CuGeF6 (space group P-1) by PBE0-1/3 => magnetic moment per atom 0.12 μB/atom
Mn5B2 (space group C2/c), +3% uniaxial strain along [010], other dimensions held by DFT (PBEsol) => magnetic moment per atom 0.27 μB/atom
PtCo₃ (space group Pm-3m), -1.6% (110) biaxial strain by r2SCAN meta-GGA => magnetic moment per atom 1.54 μB/atom
Ti₂Mn₂VNiAl₂ (space group P-4m2) by TM => magnetic moment per atom 0.74 μB/atom
CrTe₂ (space group Pnnm), +0.5% (001) biaxial strain by HSE06 hybrid DFT (remark: not the ground state) => magnetic moment per atom 0.00 μB/atom; vs measured: unstrained CrTe2 (P-3m1): saturation moment per atom = 0.7 μB (magnetisation)
CrC (space group Fm-3m), -1% biaxial strain in the (001) plane by DFT (PBEsol) (remark: doubtful) => magnetic moment per atom 0.28 μB/atom
YFe₂Sn₂ (space group I4/mmm) by v2-sregTM => magnetic moment per atom 1.05 μB/atom
H₄MnAs₃NS₆ (space group R3), +2.25% (0001) biaxial strain by BLYP => magnetic moment per atom 0.33 μB/atom
ErNiSb (space group F-43m), on the lattice of ErNiBi by HSE06 hybrid DFT => magnetic moment per atom 1.00 μB/atom
Cs₃FeS₄ (space group I4/mmm) by HSE06 hybrid DFT (remark: not the ground state) => magnetic moment per atom 0.62 μB/atom
MgVN₂ (space group R-3m), antiferromagnetic order between adjacent (0001) planes by DFT (PBEsol) => magnetic moment per atom 0.00 μB/atom
ordered MnSe₀.₅Te₀.₅ (space group Pmmn), +3% (001) biaxial strain by LAK (remark: not the ground state) => magnetic moment per atom 2.50 μB/atom
Fe₄CoGa₅ (space group P4/mmm) by LDA (VWN) => magnetic moment per atom 0.23 μB/atom
CoNi4Ru2Al4 (space group P3m1), +2.25% shear strain between [11-20] and [1-100] by HSE06 hybrid DFT => magnetic moment per atom 0.44 μB/atom
NaTmSe2 (space group R-3m) by HSE06 hybrid DFT => magnetic moment per atom 0.50 μB/atom
MoFe₂Pt₃ (space group P4/mmm), -0.8% (001) biaxial strain by r2SCAN meta-GGA => magnetic moment per atom 1.22 μB/atom